Calculations on a neutral V_Ge center (site 1 of 2) in ScGe2TaO8 [I-4m2] (supercell of 24 atoms) with B1WC yield a calculated widest gap near the Fermi level of 2.649 eV, a calculated gap between filled and empty levels of 1.602 eV and a net spin moment of the cell of 4 μB. Calculations on a neutral V_Ga center (site 1 of 4) in Ga4Al4Se7S [P3m1] (supercell of 48 atoms) with HSE06+D3(BJ) yield a calculated widest gap near the Fermi level of 1.005 eV and a calculated gap between filled and empty levels of 0.000 eV. In the lab, undoped MgWO4 (wolframite, monoclinic, P2/c) shows a band gap of 4.06 eV. With HSE06, we obtain for a Mn_Mg center in wolframite-type MgWO4 (substituted fraction x = 1/4) a calculated widest gap near the Fermi level of 3.322 eV, a calculated gap between filled and empty levels of 3.322 eV and a net spin moment of the cell of 5 μB. With M08-SO, we obtain for Cd8Se7Te [Pm] a calculated widest gap near the Fermi level of 2.787 eV and a calculated gap between filled and empty levels of 2.787 eV.